First-principles data

Formula; Symmetry; Case; Functional; Result; measured
Al4P3As; Amm2; neutral P vacancy (site 2 of 2), under -1.2% of biaxial strain in the (001) plane, 32-atom cell, from the pure elements; MACE-MPA-0 (machine-learned potential); formation energy E_f 3.44 eV; -
Ge2BiSbTe4Se; Cm, no. 8; -; DFT (LDA); volume 29.6 Å³/atom; -
thenardite (sodium sulfate); Fddd, no. 70; Na_{i}^× defect, 42-atom supercell, elemental reference states; PET-OMat-S (machine-learned potential); formation energy E_f 0.12 eV; -
Sn2CdO3; C2/m, no. 12; -; DFT-PBEsol; calculated electronic band gap 1.02 eV; -
Si3C2Ge; I-4m2, no. 119; (100) surface, 6.5 Å thick layer; DFT-PBEsol; workfunction 4.54 eV; -
Zn3Hg2S4Se; Imm2, no. 44; -; DFT-PBEsol; E_form -0.53 eV/atom; -
AgAl3; Pm-3m, no. 221; (111) surface, 9.3 Å thick layer; PBE+D3; near-Fermi-level density of states (DOS, window half-width ≈ 0.2 eV) 0.358 states/eV per atom; -
B11 CuTi; -; (001) surface, 11.7 Å thick layer; WC; near-Fermi-level density of states (DOS, window half-width ≈ 0.2 eV) 1.106 states/eV per atom; -
alpha-Sn; Fd-3m; (111) surface, 3.8 Å film, hydrogen-capped; DFT-PBEsol; electron affinity 4.28 eV; -
Al3P2As; P3m1, no. 156; (11-20) surface, 5.9 Å thick layer; DFT-PBEsol; electron affinity 5.22 eV; -
Ti2NbN3; I4/mmm; -; PET-OMat-S (machine-learned potential); "polycrystalline shear modulus in the Voigt-Reuss-Hill approximation 134.2 GPa; VRH Young's modulus 345.9 GPa; stiffness matrix element C11 446.0 GPa; stiffness matrix element C12 227.9 GPa; stiffness matrix element C13 139.8 GPa; stiffness matrix element C33 549.8 GPa"; -
RbBF4; Cmcm; -; DFT-PBEsol; volume 18.2 Å³/atom; RbBF4 (Pnma): volume 15.61 Å³/atom (diffraction)